Crystal; Space group; Case; experiment; Method; Result
MgCd7Te16; P-1; -; -; HSE; computed Eg 1.08 eV
LiSb3O8; P21/c, no. 14; -; -; r²SCAN; K0 140 GPa
Si2TeS; P21, no. 4; temperature: 900, bands: hse06, carriers: holes, doping: 19; -; strained cells' levels (r²SCAN, without spin-orbit coupling); deformation potential E_def of the valence band 2.5 eV
CuIn5Te8; I-4m2; -; CuIn5Te8 (alloy, I-42m): band gap 0.94 eV (UV-vis absorption); HSE; computed Eg 0.94 eV
MoO3; R-3c, no. 167; -; -; Meep, on r²SCAN with the gap of HSE06; "wire-grid PER at 248 nm 30.7 dB; transmission of the wire grid at 248 nm 46 %"
Sn3GaInMg3Sb8(1 0 0) surface; P-4, no. 81; -; -; r²SCAN; surface energy γ 0.59 J m⁻²
TlSe-type InTlS2; -; -; -; DD-r²SCANH with spin-orbit coupling; smallest vertical gap relative to the band gap Eg, both from DD-r2SCANH 0.00 eV
Sr2EuNb4O8Te; P21/m; temperature: 300; -; r²SCAN; "four-phonon contribution to the total scattering rate of heat-carrying phonons at room temperature (BTE, r2SCAN) 4.6 %; Λ50 at room temperature (phonon BTE, r2SCAN) 19.6 nm"
OsBe; P-6m2; -; -; r²SCAN; "shear modulus 106 GPa; E-modulus 280 GPa"
Sr2C3; I-43d, no. 220; -; -; r²SCAN; "width of the hyperbolic energy window 0.00 eV; C* 79; L* 61; red–green coordinate a* 50; b* 61; solar absorptance of a flat surface 59 %"
TaBaO3(3 1 0) surface; Pm-3m, no. 221; -; -; r²SCAN+rVV10; surface energy γ 1.49 J m⁻²
Au6Pd4Po4Te7; P-3m1, no. 164; -; -; r²SCAN+rVV10; volume 24.4 Å³ per atom
PtSi2As2; P21/c, no. 14; -; -; r²SCAN+rVV10; formation enthalpy -0.25 eV/atom
La2Si2As2P3H; P21, no. 4; -; -; r²SCAN; "lattice thermal conductivity along the a axis at room temperature from the Boltzmann transport equation with r2SCAN 4.16 W/mK; κL along b at room temperature (r2SCAN, phonon BTE) 6.38 W/mK; lattice thermal conductivity along the c axis at room temperature (BTE, r2SCAN) 2.61 W/mK; Λ50 at room temperature (phonon BTE, r2SCAN) 42.2 nm; lattice contribution to the thermal conductivity at room temperature (directional average, single isotope per element, r2SCAN + BTE) 4.40 W/mK; four-phonon contribution to the total scattering rate of heat-carrying phonons at room temperature (BTE, r2SCAN) 4.2 %"
In3Y7N2; Cmmm, no. 65; -; -; r²SCAN; K0 77 GPa
LiAg3Si2O6; Pca21; -; -; r²SCAN+rVV10; magnetization M 0.00 μ_B/atom